AlZr2NbO8 (space group I-4), uniaxially strained by -2% along [001] | r²SCAN | lattice constant a: 4.969 Å | lattice constant c: 10.24 Å | density: 5.653 g/cm³ | mean distance to the nearest neighbour: 1.893 Å | shortest distance from Zr to its first shell of neighbours: 2.112 Å | longest distance from Zr to its first shell of neighbours: 2.296 Å
CuInO2 (space group P4mm) | GGA-PBEsol | lattice constant a: 3.936 Å | lattice constant c: 3.112 Å | density: 7.244 g/cm³ | mean distance to the nearest neighbour: 2.055 Å | shortest distance from Cu to its first shell of neighbours: 1.979 Å | longest distance from Cu to its first shell of neighbours: 1.979 Å
HfTiO4 (space group P4/mmm) | GGA-PBEsol | lattice constant a: 3.472 Å | lattice constant c: 4.910 Å | density: 8.144 g/cm³ | mean distance to the nearest neighbour: 2.112 Å | shortest distance from Ti to another atom: 2.105 Å [measured: HfTiO4 (Pbcn): density 7.21 g/cm³]
dwornikite (H2NiSO5), uniaxially strained by -1% along [001] | GGA-PBE | lattice constant a: 6.766 Å | lattice constant b: 7.840 Å | lattice constant c: 7.418 Å | density: 3.251 g/cm³ | mean distance to the nearest neighbour: 1.390 Å | shortest distance from S to its first shell of neighbours: 1.479 Å [measured: H2NiSO5 (monoclinic kieserite type (alpha), C2/c): a = 6.829, b = 7.605, c = 7.463 Å (single crystal, 293 K, C2/c setting, single-crystal XRD, on the paper's own axes); unstrained H2NiSO5 (monoclinic, C2/c): density 3.357 g/cm³ (293 K, X-ray density, powder X-ray diffraction)]
AgMnSi3O8 (space group Pc) | PBE+U | lattice constant a: 8.377 Å | lattice constant b: 4.998 Å | lattice constant c: 11.30 Å | β of the conventional cell: 127.6 °
MnFe2Pd4Ni5 (space group Pmm2), under biaxial strain of +1.2% in the (100) plane | GGA-PBEsol | lattice constant a: 3.632 Å | lattice constant b: 3.734 Å | lattice constant c: 10.97 Å | density: 9.890 g/cm³ | mean distance to the nearest neighbour: 2.521 Å | shortest distance from Mn to its first shell of neighbours: 2.586 Å
YPtSb (space group F-43m) | GGA-PBEsol | lattice constant a: 6.530 Å | density: 9.679 g/cm³ | mean distance to the nearest neighbour: 2.828 Å | shortest distance from Sb to its first shell of neighbours: 2.828 Å | longest distance from Sb to its first shell of neighbours: 2.828 Å [measured: a = 6.538 Å (polycrystal, powder X-ray diffraction at room temperature)]
K5NiAs2 (space group P63/mmc) | GGA-PBE | lattice constant a: 5.763 Å | lattice constant c: 18.92 Å
ZrCo6Ge6 (space group P6/mmm), under biaxial strain of +3% in the (0001) plane | GGA-PBE | lattice constant a: 5.219 Å | lattice constant c: 7.647 Å | density: 8.106 g/cm³ | mean distance to the nearest neighbour: 2.448 Å | shortest distance from Co to its first shell of neighbours: 2.432 Å | longest distance from Co to its first shell of neighbours: 2.699 Å [measured: unstrained ZrCo6Ge6 (P6/mmm): a = 5.061, c = 7.808 Å (single crystal, X-ray diffraction), density 8.45 g/cm³]
CoNiSi4 (space group R-3m) | GGA-PBEsol | lattice constant a: 3.768 Å | lattice constant c: 37.07 Å | density: 5.026 g/cm³ | mean distance to the nearest neighbour: 2.281 Å | shortest distance from Co to its first shell of neighbours: 2.247 Å | longest distance from Co to its first shell of neighbours: 2.320 Å
MnFe2Ni9 (space group Cmmm) | GGA-PBEsol | lattice constant a: 4.944 Å | lattice constant b: 14.84 Å | lattice constant c: 3.497 Å | density: 8.997 g/cm³ | mean distance to the nearest neighbour: 2.456 Å | shortest distance from Ni to its first shell of neighbours: 2.449 Å
Ge2Sb2Se2Te3 (space group Cm), under biaxial strain of +0.75% in the (100) plane | GGA-PBEsol | lattice constant a: 13.13 Å | lattice constant b: 5.882 Å | lattice constant c: 9.344 Å | density: 6.057 g/cm³ | mean distance to the nearest neighbour: 2.748 Å | shortest distance from Se to its first shell of neighbours: 2.527 Å
CoNi3Ge2Si2 (space group Pm) | r²SCAN | lattice constant a: 5.269 Å | lattice constant b: 3.281 Å | lattice constant c: 5.764 Å | density: 7.273 g/cm³ | mean distance to the nearest neighbour: 2.290 Å | β of the conventional cell: 90.07 °
Ni6BSn2 (space group P-62m) | GGA-PBE | lattice constant a: 6.542 Å | lattice constant c: 3.084 Å | density: 8.723 g/cm³ | mean distance to the nearest neighbour: 2.282 Å
AlB2-type ZrB2 (space group P6/mmm) | GGA-PBE | lattice constant a: 3.168 Å | lattice constant c: 3.535 Å | density: 6.099 g/cm³ | mean distance to the nearest neighbour: 2.067 Å | shortest distance from B to its first shell of neighbours: 1.829 Å | longest distance from B to its first shell of neighbours: 1.829 Å [measured: a = 3.167 Å (AlB2 type), density 6.085 g/cm³]
LaMn2Ge2 (space group I4/mmm) | GGA-PBE | lattice constant a: 4.056 Å | lattice constant c: 11.13 Å | density: 7.150 g/cm³ | mean distance to the nearest neighbour: 2.597 Å | shortest distance from La to its first shell of neighbours: 3.197 Å | longest distance from La to its first shell of neighbours: 3.442 Å [measured: a = 4.196, c = 10.981 Å (ThCr2Si2-type tetragonal, 300 K, powder XRD)]
Mg2LiGe (space group F-43m) | r²SCAN | lattice constant a: 6.665 Å | density: 2.875 g/cm³ | mean distance to the nearest neighbour: 2.886 Å
ordered W0.5Mo0.5N (space group P-6m2), under biaxial strain of -1% in the (0001) plane | GGA-PBE | lattice constant a: 2.844 Å | lattice constant c: 5.814 Å | density: 12.55 g/cm³ | mean distance to the nearest neighbour: 2.176 Å | shortest distance from W to its first shell of neighbours: 2.159 Å | longest distance from W to its first shell of neighbours: 2.159 Å
ordered InP0.875As0.125 (space group Fmm2), under biaxial strain of +2% in the (001) plane | GGA-PBEsol | lattice constant a: 8.521 Å | lattice constant b: 17.04 Å | lattice constant c: 11.54 Å | density: 4.797 g/cm³ | mean distance to the nearest neighbour: 2.565 Å | shortest distance from In to its first shell of neighbours: 2.558 Å
scheelite LaNbO4 | GGA-PBE | lattice constant a: 5.432 Å | lattice constant c: 11.74 Å | density: 5.671 g/cm³ | mean distance to the nearest neighbour: 1.983 Å | shortest distance from La to its first shell of neighbours: 2.520 Å | longest distance from La to its first shell of neighbours: 2.529 Å [measured: LaNbO4 (monoclinic, C2/c): density 5.906 g/cm³ (powder, X-ray density, XRD unit cell)]
Zr4Ti2NbMoSi8 (space group Cm), uniaxially strained by -2.4% along [010] | GGA-PBE | lattice constant a: 10.37 Å | lattice constant b: 7.298 Å | lattice constant c: 8.567 Å | density: 5.604 g/cm³ | mean distance to the nearest neighbour: 2.524 Å | shortest distance from Mo to its first shell of neighbours: 2.640 Å
WGeSi (space group Cm) | DFT-LDA | lattice constant a: 12.16 Å | lattice constant b: 4.586 Å | lattice constant c: 4.591 Å | density: 11.28 g/cm³ | mean distance to the nearest neighbour: 2.597 Å | β of the conventional cell: 101.0 °
In4PSb2As (space group Pm) | GGA-PBEsol | lattice constant a: 6.225 Å | lattice constant b: 4.418 Å | lattice constant c: 8.872 Å | density: 5.503 g/cm³ | mean distance to the nearest neighbour: 2.640 Å | β of the conventional cell: 90.03 °
FeGeSi (space group Cmmm) | GGA-PBEsol | lattice constant a: 4.795 Å | lattice constant b: 8.041 Å | lattice constant c: 8.076 Å | density: 6.678 g/cm³ | mean distance to the nearest neighbour: 2.432 Å | shortest distance from Fe to its first shell of neighbours: 2.398 Å
WCrS2Se2 (space group P3m1), -2% biaxial strain in the (0001) plane | PBE+D3(BJ) | lattice constant a: 3.097 Å | lattice constant c: 12.40 Å | density: 7.381 g/cm³ | mean distance to the nearest neighbour: 2.380 Å | shortest distance from Cr to its first shell of neighbours: 2.288 Å | longest distance from Cr to its first shell of neighbours: 2.408 Å
Ni3Ag3Sn2 (space group Pm) | r²SCAN | lattice constant a: 5.447 Å | lattice constant b: 4.282 Å | lattice constant c: 5.466 Å | density: 9.754 g/cm³ | mean distance to the nearest neighbour: 2.608 Å | β of the conventional cell: 100.2 °
defect chalcopyrite ZnGa2S4 (space group I-4), +1% biaxial strain in the (001) plane | r²SCAN | lattice constant a: 5.360 Å | lattice constant c: 10.29 Å | density: 3.742 g/cm³ | mean distance to the nearest neighbour: 2.294 Å | shortest distance from Ga to its first shell of neighbours: 2.284 Å | longest distance from Ga to its first shell of neighbours: 2.292 Å [measured: unstrained ZnGa2S4 (defect chalcopyrite, I-4): a = 5.274, c = 10.44 Å (298 K, structure uncertain), density 3.8 g/cm³ (structure uncertain)]
TiTaAl2 (space group C2/m), uniaxially strained by +0.75% along [010] | r²SCAN | lattice constant a: 11.86 Å | lattice constant b: 4.025 Å | lattice constant c: 9.087 Å | density: 7.215 g/cm³ | mean distance to the nearest neighbour: 2.813 Å | shortest distance from Ta to its first shell of neighbours: 2.812 Å
NbWMo2Se8 (space group P3m1) | PBE+D3(BJ) | lattice constant a: 3.314 Å | lattice constant c: 25.34 Å | density: 7.581 g/cm³ | mean distance to the nearest neighbour: 2.546 Å | shortest distance from W to its first shell of neighbours: 2.542 Å | longest distance from W to its first shell of neighbours: 2.542 Å
ordered Hf0.5Ti0.5O (space group P-6) | GGA-PBE | lattice constant a: 5.134 Å | lattice constant c: 6.110 Å | density: 9.227 g/cm³ | mean distance to the nearest neighbour: 2.100 Å
SnZrMoSe6 (space group P3m1) | rev-vdW-DF2 | lattice constant a: 3.673 Å | lattice constant c: 18.25 Å | density: 6.072 g/cm³ | mean distance to the nearest neighbour: 2.661 Å
GaP | GGA-PBE | lattice constant a: 5.504 Å | density: 4.012 g/cm³ | mean distance to the nearest neighbour: 2.383 Å | shortest distance from P to its first shell of neighbours: 2.383 Å | longest distance from P to its first shell of neighbours: 2.383 Å [measured: a = 5.45 Å (300 K), density 4.138 g/cm³ (zinc blende)]